Simulation summary

TaPd7 (space group Fm-3m)
functional: GFN1-xTB (tight binding)
cell volume per atom: 15.2 Å³/atom

Be1 Cd1 Se3 Te1 Zn2 (space group Pm, No. 6)
functional: r²SCAN
cell volume per atom: 24.1 Å³/atom

Co1 Mo1 Ti1 W1 (space group Imm2, No. 44), +0.5% uniaxial strain along [010]
functional: EAM (force field)
cell volume per atom: 15.4 Å³/atom

Sb4 Y2 Zn1 (space group P-4m2, No. 115)
functional: MS0
cell volume per atom: 25.9 Å³/atom

Co1 Fe1 Pt1 (space group P63/mmc, No. 194), at 4.5 GPa
functional: PBEsol
cell volume per atom: 12.2 Å³/atom

RePt3 (space group P63/mmc)
functional: SevenNet-0 (machine-learned potential)
cell volume per atom: 15.4 Å³/atom

Ir2AgZn5 (space group I4/mmm), -0.5% uniaxial strain along [100]
functional: r²SCAN
cell volume per atom: 14.0 Å³/atom

Nb2 Ni3 Pt1 (space group Pmm2, No. 25)
functional: PET-OMat-S (machine-learned potential)
cell volume per atom: 14.0 Å³/atom

Al2 S6 Ta3 (space group R32, No. 155)
functional: PET-MAD-S 1.6 (machine-learned potential)
cell volume per atom: 17.6 Å³/atom

Al3 Bi1 Te2 (space group I4/mmm, No. 139)
functional: vdW-DF3-opt1
cell volume per atom: 25.1 Å³/atom

Ag2 Ba1 F8 Ir1 (space group P2/m, No. 10), +4.5% biaxial strain in the (100) plane
functional: r²SCAN
cell volume per atom: 16.2 Å³/atom

ditantalum nitride (Ta2N) (space group P-31m, No. 162), +1.2% uniaxial strain along [1-100]
functional: optPBE-vdW
cell volume per atom: 13.7 Å³/atom

C1 Ge4 Si4 Sn1 (space group Cm, No. 8)
functional: GFN1-xTB (tight binding)
cell volume per atom: 20.7 Å³/atom

alpha-tetrafluoromethane (space group C2/c, No. 15)
functional: rVV10
cell volume per atom: 12.6 Å³/atom
experiment: volume 13.28 Å³/atom (diffraction)

Ca1 Cd3 O4 (space group Cmmm, No. 65), -0.5% biaxial strain in the (001) plane
functional: PET-MAD-S 1.6 (machine-learned potential)
cell volume per atom: 13.1 Å³/atom

Cr1 Mn6 Ti5 (space group Immm, No. 71), -3% uniaxial strain along [010]
functional: PBEsol
cell volume per atom: 12.1 Å³/atom